Simulation summary

At the PET-OMat-S (machine-learned potential) level, perovskite-type RbNbO3 (Amm2) (-1.5% biaxial strain in the (001) plane) shows a strain energy of 5.255 meV per atom and a mean in-plane stress σ$_{∥}$ (positive = tensile) of -3.896 GPa.

At the PET-OMAD-S (machine-learned potential) level, ordered Hg$_{0.5}$Cd$_{0.5}$S$_{0.5}$Te$_{0.5}$ (R3m) (+0.75% biaxial strain in the (10-10) plane) shows a strain energy of 0.652 meV per atom and a mean in-plane stress σ$_{∥}$ (positive = tensile) of 0.483 GPa.

According to r²SCAN, Ac (Fm-3m) has a unit-cell edge length a of 5.694 Å, a density of 8.167 g/cm^3 and a mean nearest-neighbour (NN) spacing of 4.026 Å. As measured, Ac (fcc, Fm-3m) has a density of 10.07 g/cm³ (298 K, X-ray).

According to AM05, V$_{2}$GaO$_{4}$ (vanadium gallium oxide) (Fd-3m) (+2% biaxial strain in the (110) plane) has a DOS near E$_{F}$ (about ±0.4 eV) of 0.675 states/eV per atom.

At the HSE06+D3(BJ) level, ordered In$_{0.25}$Ga$_{0.75}$Te$_{0.25}$Se$_{0.75}$ (P3m1) (at 1.5 GPa) shows a calculated lowest direct band-gap energy E$_{dir}$ of 0.604 eV.

At the PBE level, GeBiSbTe₄ (P2/m) shows a unit-cell edge length a of 7.543 Å, a unit-cell edge length b of 4.341 Å, a lattice constant c of 13.65 Å, a density of 6.907 g/cm^3, a mean nearest-neighbour (NN) spacing of 3.003 Å and a conventional unit cell angle β of 100.6 deg.

At the PBEsol level, CaMn$_{3}$Te$_{4}$ (calcium manganese telluride) (P-3m1) (remark: not the ground state) shows an atomic volume of 23.7 Å3/atom.

According to PBE+rVV10L, a sheet of Cd$_{3}$GeSSe$_{2}$Te (remark: doubtful) has a work function Φ of 4.48 eV.

According to PBE, CaMnAsBi (I4/mmm) (+3% biaxial strain in the (001) plane) has a magnetic moment of 0.00 Bohr magnetons per atom.

At the r2SCAN+rVV10 level, PdIrSi (P-62m) (remark: doubtful: it includes the strain energy of another functional's geometry) shows an E$_{f}$ of -0.55 eV atom⁻¹.

At the PBEsol level, delafossite copper indium oxide (-0.8% biaxial strain in the (11-20) plane) shows a calculated lowest direct band-gap energy E$_{dir}$ of 0.748 eV.

According to r2SCAN+rVV10, SnMoS2Se2 (P3m1) has an atomic volume of 21.6 Å3/atom.

At the MACE-MPA-0 (machine-learned potential) level, MoTaC$_{2}$ (molybdenum tantalum carbide) (P-3m1) shows an atomic volume of 11.1 Å3/atom.

At the PBEsol level, wurtzite indium(III) phosphide (remark: doubtful) shows a static dielectric constant ε$_{0}$ of 13.6. Experiment gives InP (zincblende, F-43m) a static permittivity of 12.1.

According to PBEsol, titanium mononitride (+0.5% uniaxial strain along [110]) (remark: without LO-TO splitting) has a highest phonon wavenumber at q = 0 (without LO–TO splitting) of 538 cm⁻¹.

At the PBEsol level, GeSc2Se2Te2 (C2) (C2 order) shows a density of 5.353 g/cm^3, a mean nearest-neighbour (NN) spacing of 2.666 Å, a unit-cell edge length a of 7.904 Å, a unit-cell edge length b of 11.20 Å, a lattice constant c of 8.073 Å and a conventional unit cell angle β of 91.42 deg.

At the rev-vdW-DF2 level, ZnGeS₂ (P4mm, tetragonal) (lattice parameters set to ZnSnS₂ values) shows a mean magnitude of the group velocity on the Fermi surface of 4.435 10⁵ m/s.

At the LDA level, PdPtBr$_{4}$ (palladium platinum bromide) (Pc) (remark: doubtful) shows a hole conductivity effective mass (directional harmonic mean) of 0.342 m0.

According to PBE, ordered Sn$_{0.5}$Ge$_{0.5}$O$_{2}$ (Cmmm) (+1.5% uniaxial strain along [010]) has a calculated lowest direct band-gap energy E$_{dir}$ of 0.570 eV.

At the r²SCAN level, CsAu2Cl3 (Cmcm) shows an atomic volume of 30.4 Å3/atom.

At the rev-vdW-DF2 level, ordered SnS$_{1.5}$Se$_{0.5}$ (P3m1) shows a hole conductivity effective mass (directional harmonic mean) of 0.544 m0.

At the LDA (VWN) level, VNbO4 (Cmmm) shows a magnetic moment of 0.29 Bohr magnetons per atom.

According to PBEsol, geversite (platinum diantimonide) has an atomic volume of 22.5 Å3/atom. When it is measured, the volume is 22.28 Å³/atom (diffraction).

At the r²SCAN level, bct carbon (I4/mmm) shows a θ$_{D}$ from elastic constants of 2070 K. Experimentally, C (diamond, Fd-3m) has a Debye temperature of 1860 K (approximate value).